Calculated properties

Within HSE06, ordered Ba0.5Sr0.5Se0.75Te0.25 (I4/mmm) is found to have a volume per atom of 35.7 A^3/atom.
Ta2PdSb3 (P-4m2) was studied in r2SCAN-L, where its volume per atom equals 20.6 A^3/atom.
Co3PdPt2 (Amm2) (ferromagnetic (110) planes stacked antiferromagnetically) was studied in r²SCAN, where its magnetic moment equals 0.00 μB per atom.
Within HSE06, ZrScP4 (P6/mmm) is found to have a frequency of the lowest Γ-point optical mode (negative values denote imaginary frequencies) of 29.92 cm⁻¹.
Within PBEsol, PtCuSn6 (R-3) (remark: without LO-TO splitting) is found to have an ω_max(Γ) of 198 cm⁻¹.
Within MACE-MPA-0 (machine-learned potential), Sc3IrCu2Al3 (P-62m) is found to have an isotropic shear modulus μ (Hill approximation) of 42.10 GPa, a Young's modulus E in the Hill approximation of 109.3 GPa, an elastic tensor component C11 of 131.8 GPa, an elastic tensor component C12 of 55.34 GPa, an elastic tensor component C13 of 77.25 GPa and an elastic tensor component C33 of 134.5 GPa.
Within r2SCAN+D4, Bi2Se3 (P2_1/m) is found to have a median photon energy of the optical transitions of 3.052 eV.
Within HSE06, HfO2 (Pbcn) (+1.5% uniaxial strain along [001], other dimensions held) is found to have a conduction-band effective mass of 0.93 mₑ.
Within HSE06, Y2IrZn (P4/mmm) is found to have a ΔEf of -0.68 eV atom⁻¹.
CuCd2GaTe4 (Pmn21) was studied in mBJ, where its conduction-band effective mass equals 0.14 mₑ.
Within HSE06, YTaN2O (P3_221) is found to have a computed VBM–CBM gap of 2.93 eV. When YTaN2O (alloy, Pnma) is measured, the band gap is 2.1 eV (diffuse reflectance).
AlSeCl7 (P1) was studied in r2SCAN+D3(BJ), where its a-axis length equals 6.265 Å, its cell parameter along the b axis equals 8.150 Å, its c-axis length equals 9.662 Å, its theoretical density equals 2.464 g cm⁻³ and its mean distance to the closest neighbouring atom equals 2.144 Å.